Calculations on TlCuGeS4 (I-4) with DD-RSH-CAM yield a calculated Eg of 1.80 eV.
Calculations on tetragonal PtS (-1% strain applied along the [100] axis) with PBEsol yield a calculated Eg of 0.47 eV. Experimentally, unstrained PtS (P42/mmc) has a band gap of 0.64 eV (thermal gap).
With HISS+SOC, we obtain for Au2Rb5CsC8N8 (P1) (remark: doubtful: the cell isn't fully relaxed) a calculated Eg of 6.06 eV.
Calculations on α-VIr (Cmmm) (+2.4% uniaxial strain along [010]) with SG4 yield a calculated Eg of 0.00 eV.
Calculations on Cs2SeCl4Br2 (I4/mmm) (+3% biaxial strain in the (001) plane, other dimensions held) with r²SCAN yield a calculated Eg of 2.48 eV.
Calculations on PtZrSTeSe2 (Cm) with HSE06+D3(BJ) (remark: doubtful) yield a calculated Eg of 0.23 eV.
Calculations on PbGe2Te3 (Cm) with HSE06 yield a calculated Eg of 0.89 eV.
Calculations on GaAl5As6 (P-4m2) with B1WC yield a calculated Eg of 2.12 eV.
Calculations on Sr2Sb2O2S3 (C2/m) ((001) plane strained biaxially by +1.2%) with PBEsol+D3 yield a calculated Eg of 0.83 eV. Experimentally, unstrained Sr2Sb2O2S3 (P21/c) has a band gap of 2.44 eV (powder, diffuse reflectance).
With HISS, we obtain for CaPtCu2 (R3m) a calculated Eg of 0.00 eV.
Calculations on Be2Mg2Se3Te (R3m) with N12 yield a calculated Eg of 1.13 eV.
With PBEsol, we obtain for Pb3Sn2S5 (Immm) a calculated Eg of 0.00 eV.
With sX-LDA, we obtain for ScTaN2 (R3m) (remark: doubtful) a calculated Eg of 0.23 eV.
Calculations on Nb2Li2Se3S (P3m1) with r²SCAN0+SOC yield a calculated Eg of 1.77 eV.
With HSE06, we obtain for magnesium zinc oxide (Mg2Zn3O5) (I4/mmm) (under biaxial strain of +3% in the (001) plane, other dimensions fixed) a calculated Eg of 3.05 eV. In the lab, Zn0.6Mg0.4O (alloy, wurtzite, P63mc) shows an optical gap of 4.35 eV (film, 298 K, direct-gap plot, excitonic edge, barrier layer, optical transmittance).
With HSE06, we obtain for CdBe3S3Se (Pmm2) (+1.5% uniaxial strain along [100]) a calculated Eg of 3.55 eV.
With HSE06, we obtain for aluminum gallium nitride (AlGaN2) (R3m) ((0001) plane strained biaxially by +0.8%) a calculated Eg of 3.84 eV.
Calculations on In6BP4As3 (R3m) with r²SCAN+rVV10 yield a calculated Eg of 0.00 eV.
With HSE06, we obtain for lutetium nitride (Lu3N2) (P-3m1) a calculated Eg of 0.00 eV.
With LDA, we obtain for GeSi5 (Imm2) (-2.25% strain applied along the [010] axis) a calculated Eg of 0.22 eV.
With HSE06, we obtain for Al2In3P3As2 (Imm2) a calculated Eg of 1.58 eV.
Calculations on Ca4LaY3Zn4 intermetallic (Cm) with HISS+SOC yield a calculated Eg of 0.00 eV.
With HSE06+D3, we obtain for CaClI (C2/m) (P = 1 GPa) a calculated Eg of 5.27 eV.
With B3PW91, we obtain for HfNI (P4/nmm) (at the lattice parameters of ThNI) a calculated Eg of 2.20 eV.
With LDA, we obtain for cesium thallium indium chloride (CsTl2InCl6) (R3) a calculated Eg of 3.05 eV.
With HSE06, we obtain for SnGeSi (P3m1) ((0001) plane strained biaxially by -1%) (remark: doubtful) a calculated Eg of 0.22 eV.
Calculations on nickel rhodium fluoride (NiRhF6) (R-3) with HSE06 yield a calculated Eg of 2.21 eV.
With r²SCAN+rVV10, we obtain for TiMoTe4 (P-6m2) a calculated Eg of 0.00 eV.
Calculations on francium barium chloride (Fr2BaCl4) (I4/mmm) with HSE06 yield a calculated Eg of 5.62 eV.
With GW (G0W0@PBE), we obtain for perovskite TaKO3 (-1.2% strain applied along the [001] axis) a calculated Eg of 3.40 eV. In the lab, unstrained TaKO3 (Pm-3m) shows a band gap of 3.5 eV (powder, diffuse reflectance).
Calculations on Cd2Al (Cmmm) (on the lattice of Zn2Al) with HSE06 yield a calculated Eg of 0.00 eV.
Calculations on Ca4Cu3AuGa2 intermetallic (Cm) (under biaxial strain of +2% in the (001) plane, other dimensions fixed) with PBEsol yield a calculated Eg of 0.00 eV.